Task: estimate the r2SCAN+rVV10 result for InGaO2 [R-3m].
Answer: bulk modulus 161 GPa

Q: What does r2SCAN give for BaC4O4 [I4/mcm]?
A: The bulk modulus is 53 GPa.

Task: estimate the r2SCAN result for Nd2Si2O7 (neodymium disilicate) [Fd-3m].
Answer: bulk modulus 228 GPa

Q: What does r2SCAN+rVV10 give for CaAgBi2 [P4/nmm]?
A: The bulk modulus is 49 GPa.

Q: What does r2SCAN+rVV10 give for Magnéli phase V5O9?
A: The bulk modulus is 219 GPa.

Task: estimate the r2SCAN+rVV10 result for AuTh4Se3 [I4/mmm].
Answer: bulk modulus 105 GPa

Task: estimate the r2SCAN result for Hf2Cu2Ga3 [Cmcm].
Answer: bulk modulus 136 GPa

Task: estimate the r2SCAN result for YZrGa [P63/mmc].
Answer: bulk modulus 78 GPa

Q: What does r2SCAN give for TaPd6Pt [I4/mmm]?
A: The bulk modulus is 206 GPa.

Task: estimate the PBEsol result for MnFe3Al4 [Im-3m].
Answer: bulk modulus 178 GPa

Q: What does PBEsol give for TaBe [Cmcm]?
A: The bulk modulus is 195 GPa.

Q: What does r2SCAN give for Nb4C2P [Cmcm]?
A: The bulk modulus is 249 GPa.

Q: What does r2SCAN+U give for SrCuF4 [I4/mcm]?
A: The bulk modulus is 75 GPa.

Task: estimate the r2SCAN+rVV10 result for Ba3Lu4O9 [R3].
Answer: bulk modulus 124 GPa

Task: estimate the r2SCAN result for PtZr7O16 [P1].
Answer: bulk modulus 217 GPa

Q: What does r2SCAN give for Sc2Rh5Si [Cmmm]?
A: The bulk modulus is 199 GPa.

Task: estimate the r2SCAN result for Er2Mo3Si4 [P2_1/c].
Answer: bulk modulus 169 GPa

Q: What does r2SCAN give for Sr3Al2O6 (tristrontium aluminate) [R3c]?
A: The bulk modulus is 100 GPa.

Q: What does r2SCAN give for ThGe [Pnma]?
A: The bulk modulus is 87 GPa.

Task: estimate the PBEsol result for Tb2NiRh2 [Cmce].
Answer: bulk modulus 128 GPa

Task: estimate the r2SCAN result for TbZn2Ga2 [I4/mmm].
Answer: bulk modulus 89 GPa

Q: What does r2SCAN+rVV10 give for Sr3Ca2Bi3 [P6_3/mcm]?
A: The bulk modulus is 34 GPa.

Q: What does r2SCAN+U give for CrSbO4 (chromium antimonate) [Cmmm]?
A: The bulk modulus is 222 GPa.

Q: What does r2SCAN give for Na2Ca3Si3O10 [C2/c]?
A: The bulk modulus is 81 GPa.

Task: estimate the r2SCAN+rVV10 result for NiTiF6 [R-3].
Answer: bulk modulus 34 GPa

Q: What does r2SCAN+rVV10 give for Mg4CdTe5 [I-4]?
A: The bulk modulus is 39 GPa.

Task: estimate the r2SCAN result for NbV2C [Cmcm].
Answer: bulk modulus 256 GPa

Task: estimate the r2SCAN+rVV10 result for YInTe3 [Cmc21].
Answer: bulk modulus 25 GPa

In the lab, ScSb (Fm-3m) shows a bulk modulus of 58 GPa (powder, synchrotron X-ray diffraction under pressure).
Q: What does r2SCAN+rVV10 give for NaCl-type scandium antimonide?
A: The bulk modulus is 73 GPa.

Q: What does r2SCAN give for Ca2Ga3Si [Pmm2]?
A: The bulk modulus is 58 GPa.

Experiment gives Sb2Se3 (Pnma) a bulk modulus of 30 GPa (powder, pressure-volume equation of state).
Task: estimate the r2SCAN+rVV10 result for Sb2Se3 (antimony selenide) [P-3m1].
Answer: bulk modulus 35 GPa

Q: What does r2SCAN give for HfCo3B2 [P6/mmm]?
A: The bulk modulus is 273 GPa.